Simulation summary

Within HSE06+D3, a sheet of WMoS2Te2 (P2/m) (1 layer) is found to have a calculated smallest direct gap of 2.014 eV.

the Ga3PAs2 (010) surface (#9) (11.8 Å slab) was studied in HSE, where its calculated smallest direct gap equals 2.059 eV.

The (100) surface of Na2TlPS4 (I-42m) (10.6 Å film) was studied in GGA-PBEsol, where its calculated smallest direct gap equals 2.411 eV.

Within HSE, the SrAl2Ge2O8 (10-11) surface (#147) (11.9 Å slab) is found to have a calculated smallest direct gap of 3.752 eV.

Within HSE12s, the Na2PdH6 (111) surface (#225) (12.5 Å slab) is found to have a calculated smallest direct gap of 4.273 eV.

Within PBEsol+D3(BJ), a 2D slab of silicon monophosphide (#160) (1L) is found to have a calculated smallest direct gap of 2.149 eV. In the lab, bulk SiP (Cmc21) shows a band gap of 1.71 eV.

KInO2 (#194) was studied in HSE, where its calculated smallest direct gap equals 3.814 eV.

Within r²SCAN, barium trisulfide (#41) is found to have a calculated smallest direct gap of 1.395 eV. When BaS3 (P-421m) is measured, the optical gap is 2.6 eV (give or take 0.1, at room temperature, from a Tauc plot of transmittance, on a polycrystalline film).